tetragonal Al$_{4}$PAs$_{2}$Sb (P$\bar{4}$2m, No. 111) | DFT (PBEsol) | hole eff. mass (directional harmonic avg.): 0.218 m_0
BaSrHfTiO6 (F-43m), Y substituting for Ba, 1 in 4 | DFT (r2SCAN) | unit cell dimension a: 8.062 Å | ⟨d$_{NN}$⟩ (dopant site, 12-fold coordination): 2.733 Å | volume change per atom: -1.232 %
MnP-type nickel monosilicide, (100) slab, 10.4 Å thick | DFT (PBE) | N(E) within ~0.2 eV of E$_{F}$: 0.400 states/eV per atom
rhombohedral RuCoAl$_{2}$ (R$\bar{3}$m, No. 166), substitutional Sn on the Al site (Sn$_\text{Al}$) (next to 2 Co and 6 Ru), x_Sn = 25% | LDA+SOC | N(E) within ~0.4 eV of E$_{F}$: 0.326 states/eV per atom
C40 CrSi2 (P6222), (0001) surface, 6.3 Å film | LAK (remark: doubtful: it includes the strain energy of another functional's geometry) | surface formation energy: 1.92 J/m2
cubic silver (Ag) (Fm$\bar{3}$m, No. 225), (001) slab, 12.2 Å thick | rVV10 | E$_{vac}$ − E$_{F}$: 4.55 eV; vs lab value: work function = 4.64 eV (fcc, single crystal, (001) face)
diamond (carbon), (111) slab, 10.3 Å film with H-terminated surfaces | HSE06@PBE | calculated band-gap energy: 3.47 eV; vs lab value: bulk C (diamond, Fd-3m): band gap = 5.4 eV (300 K)
cotunnite-type calcium hydride, neutral native H interstitial (H$_\text{i}$), Ca-rich limit, 24-atom supercell | SevenNet-0+D3(BJ) (machine-learned potential) | formation energy E$_{f}$: 1.90 eV
orthorhombic Li$_{4}$Fe$_{4}$PAs$_{3}$ (Amm2, No. 38) | MS2 | N(E) within ~0.4 eV of E$_{F}$: 0.497 states/eV per atom
3C-SiC (F-43m) | DFT (LDA) | volume per atom: 10.1 Å³/atom; vs lab value: volume = 10.35 Å³/atom (diffraction)
tetragonal Sn$_{3}$Ge (P$\bar{4}$m2, No. 115) | DFT (PBEsol) | volume per atom: 31.9 Å³/atom
monoclinic RuNiSi$_{2}$ (P2$_{1}$, No. 4) | DFT (PBE) (remark: doubtful: it includes the strain energy of another functional's geometry) | formation energy per atom: -0.54 eV per atom
orthorhombic Ca$_{3}$Au (Pnma, No. 62) | PET-OMat-S (machine-learned potential) | formation energy per atom: -0.49 eV per atom
monoclinic W$_{4}$S$_{5}$Se$_{3}$ (Pm, No. 6) | PBE0 | calculated largest eigenvalue gap in the neighborhood of the Fermi level: 2.050 eV | calculated electronic gap between occupied and empty levels: 2.050 eV
trigonal In$_{2}$GaP$_{3}$ (P3m1, No. 156), substitutional Ge on the In site (Ge$_\text{In}$) (site 2 of 2), substituted fraction x = 1/8 | DFT (r2SCAN) (remark: doubtful) | substitution energy E$_{sub}$: 1.42 eV
trigonal zinc silicon nitride (ZnSiN$_{2}$) (P3m1, No. 156), (11$\bar{2}$0) slab, 6.1 Å thick | DFT (PBEsol) | ionization potential: 5.44 eV